Formula & Symmetry & Method & Result & lab value \\
\hline
cubic Y$_2$O$_3$ & Ia$\bar{3}$ & rev-vdW-DF2 & unit-cell edge length a 10.610 Å & a = 10.596 Å (diffraction) \\
Ga$_2$BaSi$_2$O$_8$ & C2/c & r²SCAN & unit-cell edge length a 13.497 Å; b-axis length 13.243 Å; c lattice constant 8.750 Å; lattice parameter β 100.86 deg & - \\
InCsTe$_2$ & C2/c & r²SCAN & unit-cell edge length a 12.553 Å; b-axis length 12.553 Å; c lattice constant 18.327 Å; lattice parameter β 99.85 deg & - \\
AlTi$_3$C$_2$ MAX phase & - & revPBE+D3 & unit-cell edge length a 3.027 Å; c lattice constant 18.310 Å & a = 3.062, c = 18.544 Å (powder XRD) \\